Compound, Symmetry, Case, Theory, Remark, Result, measured
LaScO3, C2/m, -, PBEsol, -, static relative permittivity 13.1, LaScO3 (Pnma): static permittivity 30 (298 K)
SnO (tin monoxide), Pmn21, "isolated sheet, number of layers: 2", rev-vdW-DF2, -, average electron effective mass 0.41 m_e, -
HgLi3 (110) surface, Fm-3m, 9.2 Å thick layer, r²SCAN, -, density of states N(E) averaged over approximately EF ± 0.2 eV 0.468 states/eV per atom, -
AlCu, -, "(100)-oriented slab, ca. 11 Å thick, outermost aluminum exchanged for titanium", PBEsol, -, work function 4.14 eV, -
LiGaS2, P-3m1, -, PBEsol, -, "orientationally averaged electronic relative permittivity εr,∞ 7.475; long-wavelength index of refraction (isotropic average) 2.734", -
L12 AuCu3, Pm-3m, -, PBE, -, density of states N(E) averaged over approximately EF ± 0.2 eV 0.281 states/eV per atom, -
Ga4HgS8Zn, P1, "neutral vacant S site (site 1 of 4), 28-atom supercell, referenced to the pure elements", SCAN, doubtful: it includes the strain energy of another functional's geometry, energy of formation 3.12 eV, -
1T-tantalum disulfide, -, "isolated sheet, number of layers: 3", PBE+D3(BJ), -, density of states N(E) averaged over approximately EF ± 0.2 eV 0.483 states/eV per atom, -
BiAs2SbSe3Te3, -, sheet, HSE06, doubtful: it includes the strain energy of another functional's geometry, mixing enthalpy ΔH_mix with respect to Bi3SbSe3Te3 and As3SbSe3Te3 in the same 2D structure 7.235 meV/atom, -
CuBiOTe, P4/nmm, "N substituting for O, 12.5% N", r²SCAN, -, density of states N(E) averaged over approximately EF ± 0.4 eV 0.151 states/eV per atom, -
Ba2ZrTiO6, Fm-3m, "neutral Ti-on-Zr antisite, 40-atom cell", HSE06, -, theoretical largest gap near EF 3.968 eV; theoretical E_gap (HOMO-LUMO) 3.968 eV, "undoped Ba2ZrTiO6 (alloy, Pm-3m): band gap 3.3 eV (diffuse reflectance)"
HfO2, -, "(100) film, about 7 Å thick", PBE, -, CBM depth below vacuum 2.02 eV, -
β-potassium carbonate, -, "B incorporated on the C sublattice, doped with 25% boron", LDA, -, theoretical largest gap near EF 3.520 eV; theoretical E_gap (HOMO-LUMO) 0.000 eV, -
TiTaSi4, P21/m, "Bi substituting for Si (site 2 of 4), 3.12% Bi", PBEsol, -, "a-axis length 7.123 Å; unit-cell parameter b 3.587 Å; cell length c 7.109 Å; ⟨dNN⟩ (dopant site, 6-fold coordination) 2.740 Å; atomic volume change ΔΩ/Ω0 2.475 %", -
Ta2NbW5C2N6, I4mm, -, PET-OMAD-S (machine-learned potential), doubtful: it relaxed to a cell whose proportions differ from the given one's by over 8%, formation energy from the elements -0.48 eV per atom, -
TiW2, Cmmm, -, EAM (force field), -, cell volume per atom 16.4 Å3/atom, -